Crystal & Symmetry & Case & Method & Cell volume per atom [Å3/atom] & experiment \\
\hline
Pb$_2$NiF$_6$ (lead nickel fluoride) & Cmce & - & PBE+U & 16 & - \\
Zn2HgSeTe2 & I-4m2 & - & PBEsol & 28 & - \\
AlBN$_2$ & Cm & +4.5% strain applied along the [010] axis & CHGNet 0.3.0 (machine-learned potential) & 9 & - \\
Ti$_2$NBr & P$\bar{6}$m2 & ε$_{biax}$ = -1% in the (0001) plane & PBEsol & 13 & - \\
CoPtSi$_2$ (cobalt platinum silicide) & P2$_1$ & ε$_{biax}$ = -1% in the (001) plane & MACE-MPA-0 (machine-learned potential) & 13 & - \\
Fe$_2$CoPt intermetallic & Immm & - & PBE & 13 & - \\
V4CN3 & P3m1 & - & optB88-vdW & 11 & - \\
rhombohedral potassium niobate & - & - & PET-OMAD-S (machine-learned potential) & 13 & KNbO3 (P4mm): volume 12.98 Å³/atom (diffraction) \\
hcp palladium & P6$_3$/mmc & - & LDA & 14 & Pd (Fm-3m): volume 14.71 Å³/atom (diffraction) \\
ThB12 & Fm-3m & -1.2% biaxial strain in the (111) plane & LDA & 8 & - \\
EuB$_2$Se$_4$ & R$\bar{3}$ & - & PBE+U & 27 & - \\
Cs$_4$ZnCl$_6$ (cesium zinc chloride) & Im$\bar{3}$m & - & PBEsol & 40 & - \\